Computed values

Calculations on monoclinic YCCl (C2/m) with r²SCAN+rVV10 yield a width of the transparency window above the lowest plasmon of 0.00 eV, a spectral bandwidth of optical hyperbolicity of 2.17 eV, a C* (CIE L*C*h) of 18, a CIELAB L* of 65, an a* of -2 and a yellowness (b*) of 17.
Calculations on orthorhombic thallium fluoride (Pbcm) with r²SCAN yield a magnetic moment per atom of 0.00 μ_B/atom.
Calculations on BaB2C4 (Ama2) with r²SCAN yield a magnetic moment per atom of 0.00 μ_B/atom.
With HSE06, we obtain for tetragonal bismuth sulfoiodide (BiSI) (P4/nmm) a calculated smallest direct band-gap energy E_g,dir of 1.05 eV. In experiments on BiSI (Pnma), the smallest direct gap is 1.63 eV (room-temperature photoluminescence peak).
With r²SCAN+rVV10, we obtain for rhombohedral TlNaTe₂ (R3̄m) a crystallographic density D_x of 6.48 g cm⁻³, a cohesive energy of 2.56 eV per atom and a density of states at the Fermi energy of 0.404 per eV per atom.
With r²SCAN, we obtain for tetragonal Zr₅F₁₆ (P4/nnc) a clamped-ion dielectric permittivity ε(∞) of 4.35, a frequency of the lowest-lying optical mode of 50 1/cm, a highest Γ-point phonon frequency including LO–TO splitting of 574 1/cm, a highest principal index of refraction of 2.51 and a max. principal BEC of Zr of 8.13 e.
With r²SCAN+rVV10, we obtain for Ca2CdAs2 (Cmc21) a static dielectric constant κ of 16.9.
Calculations on trigonal Y₃H₄Cl₂ (P3̄m1) with r²SCAN+rVV10 yield a spectral bandwidth of optical hyperbolicity of 0.39 eV, a C* (CIE L*C*h) of 8, a CIELAB L* of 67, an a* of 2, a yellowness (b*) of 8 and a minimum plasma frequency over polarization directions of 0.34 eV.
With r²SCAN, we obtain for CaTiOF4 (Pc) a crystallographic density D_x of 3.08 g cm⁻³, an energy above the lowest-energy combination of other phases of 9 meV per atom and a cohesive energy of 5.73 eV per atom.
Calculations on SrNiP2 (Cmcm) with r²SCAN+rVV10 yield a crystallographic density D_x of 3.61 g cm⁻³, an energy above the lowest-energy combination of other phases of 290 meV per atom, a cohesive energy of 4.12 eV per atom and a density of states at the Fermi energy of 0.55 per eV per atom.
Calculations on B2 PdLu with r²SCAN yield a ΔE_f of -0.94 eV per atom.
Calculations on orthorhombic Tl₃SeI (Cmcm) with r²SCAN+rVV10 yield a mean atomic volume of 35.6 Å³/atom.
With HSE06, we obtain for orthorhombic InMgPS (Pmn2₁) a ΔE_f of -0.91 eV per atom.
With r²SCAN, we obtain for cubic CuPd₂Mn (Fm3̄m) a transport spin polarisation P_t of 32 %, a ħω_p (minimum over directions) of 5.54 eV, a largest principal value of the plasma frequency tensor of 5.54 eV, a ρλ product of 14.9 10⁻¹⁶ Ω m², a resistivity × electron MFP, best axis of 14.9 10⁻¹⁶ Ω m² and a ρλ along the worst axis of 14.9 10⁻¹⁶ Ω m².
Calculations on trigonal Mg₂LuLiSi₂ (P3̄m1) with r²SCAN yield a mean atomic volume of 18.8 Å³/atom.
With r²SCAN+rVV10, we obtain for BaPt (Cmcm) (remark: only rough, in a semimetal) a middle principal plasma frequency normalised by the highest of 0.68.
With an independent-particle absorption spectrum (r²SCAN, shifted to HSE06's gap), we obtain for R-Nb2O5 (C2/m) a birefringence value (Δn) at λ = 589 nm of 0.202, an optical constant n at 589 nm of 2.18 and a calculated optical absorption edge minus bandgap of 0.89 eV. Measurements on Nb2O5 (B, C2/c) find a refractive index of 2.64 (at 632.8 nm).
With r²SCAN, we obtain for tetragonal InCsO₂ (I4̄2d) a magnetic moment per atom of 0.00 μ_B/atom.
With evGW0, we obtain for hexagonal BeKSb (P6̄m2) a calculated energy gap of 1.75 eV.
Calculations on tetragonal AgFeNa₂As₂ (P4̄m2) with HSE06 yield a calculated energy gap of 0.53 eV.
With PBEsol, from the optical spectrum, we obtain for CaPt2Ga2 (I4/mmm) (wavelength: 633, thickness: 10) a plasma frequency of the Drude term of 6.10 eV.
With r²SCAN+rVV10, we obtain for monoclinic BeN₃Cl (P2₁/m) a crystallographic density D_x of 2.01 g cm⁻³ and a cohesive energy of 4.37 eV per atom.
With r²SCAN, we obtain for KNaB2O4 (R3) a static dielectric constant κ of 6.9.
Calculations on orthorhombic Na₃Sm₂B₃O₉ (Amm2) with r²SCAN yield a crystallographic density D_x of 4.61 g cm⁻³ and an energy above the lowest-energy combination of other phases of -4 meV per atom.